When Rb3K2AgSb2 (R-3m, #166) is calculated with r2SCAN+SOC, the volume is 39.3 Å³/atom.

We ran r2SCAN meta-GGA on BaMg2AgSi (I4mm, #107) and found that its calculated band gap is 0.00 eV.

We ran r2SCAN meta-GGA on MnFe2Sn (P4/mmm, #123) and found that its magnetic moment is 0.89 μB/atom. In experiments on MnFe2Sn (P63/mmc), the saturation moment per atom is 1.468 μB (polycrystal, 10 K).

We ran HSE06+D3 on C4H10F4SiS2 (P2_1/c, #14) and found that its density is 1.775 g/cm³, its mean distance to the nearest neighbour is 1.287 Å, its lattice constant a is 7.089 Å, its lattice constant b is 11.18 Å, its lattice constant c is 11.92 Å and its β of the conventional cell is 116.3 °.

We ran r2SCAN meta-GGA on dizirconium silicide (I4/mcm, #140) and found that its lattice constant a is 6.632 Å, its lattice constant c is 5.292 Å, its density is 6.008 g/cm³, its mean distance to the nearest neighbour is 2.768 Å, its shortest distance from Zr to its first shell of neighbours is 2.829 Å and its longest distance from Zr to its first shell of neighbours is 3.536 Å. Measurements on it find a = 6.612 Å (tetragonal) and a density of 5.99 g/cm³.

We ran DFT (PBEsol) on FeCoMn2 (Pmmm, #47) (cell parameters taken from FeCoPt2) and found that its mean distance to the nearest neighbour is 2.636 Å and its mean distance from the Mn site to its 12 nearest neighbours is 2.653 Å.

When Mg2CdZnS4 (P3m1) (+1.2% biaxial strain in the (0001) plane) is calculated with GW (G0W0@r2SCAN), the calculated band gap is 3.34 eV.

We ran HSE06+D3(BJ) on TiZrS2Se2 (P-3m1, #164) and found that its calculated smallest direct gap is 0.963 eV.

We ran r2SCAN meta-GGA on CaPt3Si2 (P6/mmm) (on the lattice of CaNi3Si2) and found that its density of states within about 0.2 eV of the Fermi level is 0.309 states/eV per atom, its shear modulus (Hill average) is 156.2 GPa, its Young's modulus (Hill average) is 416.3 GPa, its elastic constant C11 is 576.1 GPa, its elastic constant C12 is 277.6 GPa and its elastic constant C13 is 327.1 GPa.

When PdHF6 (C2/m) (-1.5% biaxial strain in the (001) plane) is calculated with r2SCAN+D3(BJ), the lattice constant a is 4.872 Å, the lattice constant b is 8.070 Å, the lattice constant c is 5.134 Å, the density is 4.094 g/cm³, the mean distance to the nearest neighbour is 1.595 Å and the shortest distance from Pd to its first shell of neighbours is 1.865 Å.

When SrAsP2 (P-1, #2) is calculated with DFT (PBEsol), the elastic Debye temperature is 301.2 K.

When hexagonal molybdenum disilicide (+0.8% (10-10) biaxial strain) is calculated with DFT (PBEsol), the energy relative to the unstrained cell is 2.581 meV/atom and the mean in-plane stress, positive in tension is 4.013 GPa.

When Ag4Zn2SiGeSe4Te4 (C2) is calculated with MACE-MPA-0 (machine-learned potential), the bulk modulus is 40 GPa.

When ScRh (P4/mmm, #123) is calculated with HSE06 hybrid DFT, the formation energy is -1.27 eV/atom. As measured, ScRh (phase not stated) has a formation enthalpy of -189 kJ/mol (298 K, high temperature calorimetry).

When MgZnSn (P6_3/mmc, #194) is calculated with r2SCAN+SOC, the density of states within about 0.2 eV of the Fermi level is 0.314 states/eV per atom.

When Sr4Au3Sb (I4/mmm, #139) (+1% (001) biaxial strain) is calculated with r2SCAN meta-GGA, the density of states within about 0.2 eV of the Fermi level is 0.535 states/eV per atom, the energy relative to the unstrained cell is 1.450 meV/atom and the mean in-plane stress, positive in tension is 0.753 GPa.

When V4CuTe8 (F-43m, #216) is calculated with HSE06 hybrid DFT, the magnetic moment is 0.54 μB/atom.

When Ba2IrPdO6 (Fm-3m, #225) (cell parameters taken from Ba2IrNiO6) is calculated with vdW-DF, the density of states within about 0.2 eV of the Fermi level is 1.352 states/eV per atom.

When Mn2Ni2Au (P4/mbm) is calculated with SevenNet-l3i5 (machine-learned potential) (remark: doubtful: it relaxed to a cell whose proportions differ from the given one's by over 8%), the shear modulus (Hill average) is 28.56 GPa, the Young's modulus (Hill average) is 77.70 GPa, the elastic constant C11 is 114.1 GPa, the elastic constant C12 is 85.28 GPa, the elastic constant C13 is 71.67 GPa and the elastic constant C33 is 149.9 GPa.

When V2Ru4ZnSi (P4/nmm, #129) is calculated with SG4, the density of states within about 0.4 eV of the Fermi level is 0.340 states/eV per atom.

We ran HSEsol on Ta15Co (Cmmm, #65) and found that its calculated band gap is 0.00 eV.

When ε-titanium monoxide (+1.5% (0001) biaxial strain) is calculated with GFN1-xTB (tight binding), the volume is 10.3 Å³/atom. In the lab, unstrained TiO (Fm-3m) shows a volume of 9.11 Å³/atom (diffraction).

We ran rVV10 on silicon arsenide (R3m, #160) (cell parameters taken from SiP) and found that its bulk modulus is 66 GPa.

When TaCo5 (Cmmm) (spins alternating (100) planes) is calculated with DFT (PBEsol), the calculated band gap is 0.00 eV.